r2SCAN run on GeSiO4 (P-42_1m) finished: calculated energy gap = 3.36 eV
PET-OMat-S (machine-learned potential) run on AlRu4NbTi2 (R-3m) finished: ΔHf = -0.68 eV atom⁻¹
PBE0@PBE run on HfCa4N4 (P-1) finished: calculated energy gap = 2.91 eV
PBEsol run on NbVAs2Cl2 (P2/m), ε_biax = +3% in the (010) plane finished: a-axis length = 6.086 angstrom, b lattice parameter = 3.212 angstrom, c lattice constant = 6.674 angstrom, density ρ = 5.094 g/cm^3, ⟨dNN⟩ = 2.465 angstrom, d_min(Cl–first shell) = 2.391 angstrom
PBEsol run on ScInO3 (P3m1), ε_biax = +1.2% in the (11-20) plane finished: V/N = 11.8 Å3/atom
PET-OMat-S (machine-learned potential) run on HfTiSi2 (Pmc21), +4.5% biaxial strain in the (001) plane, other dimensions held finished: total energy per atom referenced to zero strain = 64.50 meV per atom, average in-plane normal stress (+ tensile, − compressive) = 12.99 GPa
PBEsol run on Pb2STe (R-3m) finished: density ρ = 8.131 g/cm^3, ⟨dNN⟩ = 3.033 angstrom, a-axis length = 4.363 angstrom, c lattice constant = 21.34 angstrom, closest interatomic contact involving lead = 2.979 angstrom
PET-OMAD-S (machine-learned potential) run on Zr2Nb3C2N3 (Cm) finished: V/N = 11.3 Å3/atom
r2SCAN run on cubic perovskite barium ruthenate (Pm-3m) finished: electronic density of states at the Fermi level N(EF) = 0.241 states/eV per atom, spin polarization near the Fermi level = -56.64 %, max. atomic spin moment ms = 1.308 Bohr magnetons
r2SCAN run on HgSnSeTe (Pmm2), uniaxially strained by -3% along [001], zero transverse strain finished: DOS within ~0.2 eV of EF = 0.191 states/eV per atom, average electron speed at the Fermi level = 7.356 10⁵ m/s, total energy per atom referenced to zero strain = 2.389 meV per atom, uniaxial stress (tension positive) = -0.969 GPa
optB86b-vdW run on SnSi3O8 (P-4) finished: electron effective mass = 0.79 m0
r2SCAN run on ZrSi5Ge6 (Cm) finished: ΔHf = 0.10 eV atom⁻¹
PBE run on zinc-blende ZnS, uniaxially strained by -2.4% along [110], zero transverse strain finished: lowest zone-centre optic mode frequency (negative when imaginary) = 270.0 cm^-1, ε∞ (isotropic average) = 5.990, directionally averaged long-wavelength refractive index = 2.447; vs measured: unstrained ZnS (cubic, F-43m): refractive index = 2.36 (polycrystal, at 600 nm, CVD, hot isostatically pressed, multispectral grade); unstrained ZnS (zincblende, F-43m): electronic permittivity = 5.07
PET-OMat-S (machine-learned potential) run on Ru2WNbO8 (P2/m) (remark: doubtful: it relaxed to a cell whose proportions differ from the given one's by over 8%) finished: lowest zone-centre optic mode frequency (negative when imaginary) = -87.51 cm^-1
GFN1-xTB (tight binding) run on SnGeSi8C10 (Pm) (remark: doubtful) finished: electron effective mass = 0.48 m0
PBEsol run on thortveitite-type indium disilicate, ε_biax = -1% in the (001) plane finished: calculated energy gap = 2.92 eV
MACE-MPA-0 (machine-learned potential) run on Bi2LiKO6 (R32) finished: V/N = 14.2 Å3/atom
GFN1-xTB (tight binding) run on Ga2InN3 (Cm), uniaxially strained by -3% along [010], zero transverse strain finished: total energy per atom referenced to zero strain = 6.436 meV per atom, uniaxial stress (tension positive) = -5.027 GPa
PBEsol run on AlCuNi6 (P4/mmm) finished: a-axis length = 3.502 angstrom, c lattice constant = 7.013 angstrom, density ρ = 8.548 g/cm^3, ⟨dNN⟩ = 2.470 angstrom
PBE+D3(BJ) run on B4N3P (P3m1) (remark: doubtful: the cell may not be fully relaxed) finished: V/N = 11.4 Å3/atom
r2SCAN run on CdNa2Se2O6 (R-3m) finished: electron effective mass = 0.68 m0
HSE06@PBE run on willemite-II silicon nitride, uniaxial strain ε = -2.4% along [111] finished: calculated energy gap = 5.33 eV; vs measured: unstrained Si3N4 (γ, spinel, Fd-3m): band gap = 5.05 eV (direct)
PBE run on SbFeNi2O6 (R3), ε_biax = -1% in the (0001) plane finished: V/N = 10.3 Å3/atom
LDA run on PtSnS4 (C2/m), ε_biax = -2% in the (100) plane finished: direction-averaged hole mass mh (harmonic mean) = 0.440 m0, total energy per atom referenced to zero strain = 8.936 meV per atom, average in-plane normal stress (+ tensile, − compressive) = -3.704 GPa
MACE-MPA-0 (machine-learned potential) run on lanthanum diantimonide (Cmce) finished: ΔHf = -0.88 eV atom⁻¹; vs measured: formation enthalpy = -276 kJ/mol (300 K, direct-reaction isoperibol calorimetry)
rev-vdW-DF2 run on carbon (R-3m), R-3m (form 1) before relaxation finished: V/N = 8.9 Å3/atom; vs measured: C (Fd-3m): volume = 5.67 Å³/atom (diffraction)
PBEsol run on TaTiC2 (R-3m) finished: ΔHf = -0.85 eV atom⁻¹
MACE-MPA-0 (machine-learned potential) run on open-framework Si (Si24) (Cmcm) finished: V/N = 21.7 Å3/atom; vs measured: Si (Fd-3m): volume = 20.02 Å³/atom (diffraction)
PBE run on ScPdSb (F-43m), on the lattice of ScNiSb finished: bulk modulus B0 = 175 GPa
WC run on TaLaZn2N4 (I-4m2) finished: DOS within ~0.2 eV of EF = 0.022 states/eV per atom
LDA run on Mo3TaS4Se4 (P3m1), ε_biax = +1% in the (0001) plane finished: DOS within ~0.4 eV of EF = 0.211 states/eV per atom
LDA run on Al2GaAs3 (P3m1) finished: calculated min. direct gap = 1.041 eV